Calculated properties

trigonal Zn2SSe (P3m1, no. 156) was studied in GLLB-SC, where its calculated smallest direct gap equals 2.650 eV.
Within DFT (PBE), trigonal TaNbN2 (P3m1, no. 156) is found to have an energy of formation of -0.75 eV/atom.
Within r2SCAN meta-GGA, orthorhombic ZrTaNbN3 (Imm2, no. 44) (+2.4% biaxial strain in the (001) plane, other dimensions held) is found to have a calculated band gap of 0.00 eV.
orthorhombic SrCaNi4O8 (Pmmn, no. 59) was studied in r2SCAN meta-GGA, where its largest spin moment on one atom equals 1.120 μB.
Within DFT-LDA, trigonal MgZn2O3 (P3m1, no. 156) (+1.5% biaxial strain in the (0001) plane, other dimensions held) is found to have a calculated band gap of 1.15 eV. As measured, MgZn2O3 (alloy, P63mc) has a band gap of 3.99 eV (film, optical transmission).
orthorhombic TiNiAl2 (Pmn21, no. 31) was studied in PET-OMat-S (machine-learned potential), where its lowest optical phonon at the zone centre (negative if imaginary) equals 99.20 cm⁻¹.
PbSrHf2O6 (P4mm) was studied in GW (G0W0@PBE), where its calculated band gap equals 3.79 eV.
trigonal Ga6NP3Sb2 (P3m1, no. 156) was studied in r2SCAN meta-GGA, where its density equals 4.970 g/cm³, its mean distance to the nearest neighbour equals 2.323 Å, its lattice constant a equals 3.916 Å, its lattice constant c equals 19.34 Å and its mean distance from the Ga site to its first shell of neighbours equals 2.415 Å.
Within SevenNet-l3i5 (machine-learned potential), hexagonal Gd2O3 (P-3m1) is found to have a volume of 14.5 Å³/atom. Measurements on Gd2O3 (Ia-3) find a volume of 15.80 Å³/atom (293 K, diffraction).
Within PBE+D3, trigonal Ga3PAsSb (P3m1, no. 156) is found to have a volume of 24.5 Å³/atom.
Within DFT (PBE), SrAgSi3 (I4mm) is found to have an energy of formation of -0.19 eV/atom.
tetragonal CdZnS2 (P-4m2, no. 115) (+1% biaxial strain in the (110) plane, other dimensions held) was studied in HSE06@PBE, where its calculated smallest direct gap equals 2.247 eV.
Within LDA+SOC, cubic zirconium(III) nitride is found to have a density of states within about 0.2 eV of the Fermi level of 0.330 states/eV per atom and a mean Fermi velocity of 10.24 10⁵ m/s.
defect chalcopyrite CdAl2Te4 (I-4, no. 82) (-3% biaxial strain in the (001) plane) was studied in PET-OMat-S (machine-learned potential), where its volume equals 32.8 Å³/atom.
Al8Te4Se3S (P3m1) (-3.6% biaxial strain in the (0001) plane) was studied in PET-MAD-S 1.6+D3(BJ) (machine-learned potential), where its volume equals 26.0 Å³/atom.
Within r2SCAN meta-GGA, tetragonal HfZr2TiO8 (I-42m, no. 121) is found to have a lowest optical phonon at the zone centre (negative if imaginary) of 105.2 cm⁻¹.
cubic NiSnSe (P213, no. 198) (-3% biaxial strain in the (111) plane) was studied in DFT (PBE), where its calculated band gap equals 0.00 eV.
Li4In3FeO8 (C2/m) was studied in PBE+U, where its lattice constant a equals 10.71 Å, its lattice constant b equals 6.324 Å, its lattice constant c equals 5.489 Å and its β of the conventional cell equals 110.0 °.
Within r2SCAN meta-GGA, monoclinic potassium hexachlorotellurate(IV) is found to have a mean electron mass of 1.08 m_e.
orthorhombic Zr2NbSiO8 (Cmmm, no. 65) was studied in MACE-MPA-0 (machine-learned potential), where its volume equals 11.6 Å³/atom.
Within HSE06 hybrid DFT, MgAgAs-type ScAuSn is found to have a calculated band gap of 0.30 eV.
Within GFN1-xTB (tight binding), ZrMo2SnS8 (P2) (remark: doubtful: it relaxed to a cell whose proportions differ from the given one's by over 8%; without LO-TO splitting) is found to have a top optical phonon of 369 cm-1.
orthorhombic Hf3VO8 (Amm2, no. 38) (on the lattice of Hf3SnO8) was studied in DFT (PBE), where its mean distance to the nearest neighbour equals 2.001 Å and its mean distance from the V site to its 4 nearest neighbours equals 1.962 Å.
rock-salt lead monoselenide (Fm-3m, no. 225) (at 4 GPa) was studied in DFT (PBEsol) (remark: doubtful: the gap is so narrow that the bands may be crossed or inverted), where its calculated band gap equals 0.08 eV. Measurements on PbSe (Fm-3m) at ambient pressure find a band gap of 0.27 eV (approximate).
Within PBE+D3, Rb6GaAlO6 (Cm) is found to have a calculated smallest direct gap of 2.417 eV.
Within PW91, TiNiGe half-Heusler is found to have a lowest optical phonon at the zone centre (negative if imaginary) of 233.5 cm⁻¹, a mean electronic relative permittivity of 22.59, a long-wavelength refractive index (mean over directions) of 4.753 and a birefringence (extraordinary less ordinary index) of 0.000.
Within SevenNet-l3i5 (machine-learned potential), orthorhombic MnCoPd3Cu3 (Pmm2, no. 25) (remark: without LO-TO splitting) is found to have a top optical phonon of 223 cm-1.
Mg4TeSeS2 (Cm) was studied in revPBE, where its elastic Debye temperature equals 260.8 K.
Within DFT-LDA, orthorhombic Sn2PbSi (Pmm2, no. 25) (+1.5% biaxial strain in the (001) plane, other dimensions held) (remark: doubtful) is found to have a density of states within about 0.2 eV of the Fermi level of 0.065 states/eV per atom.
Within DFT-LDA, hexagonal Ti3Co3Ge2Si (P-62m, no. 189) is found to have a density of states within about 0.2 eV of the Fermi level of 0.866 states/eV per atom and a largest spin moment on one atom of 0.000 μB.
NaBiTe2 (P4/mmm) was studied in PBE0 (remark: doubtful: the step to a band edge, which was taken from another method's bands, may not hold here), where its calculated band gap equals 0.73 eV.
Within r2SCAN meta-GGA, 15R-SiC (R3m) is found to have a mean electron mass of 0.35 m_e. When it is measured, the electron mass is 1 m_e (15R).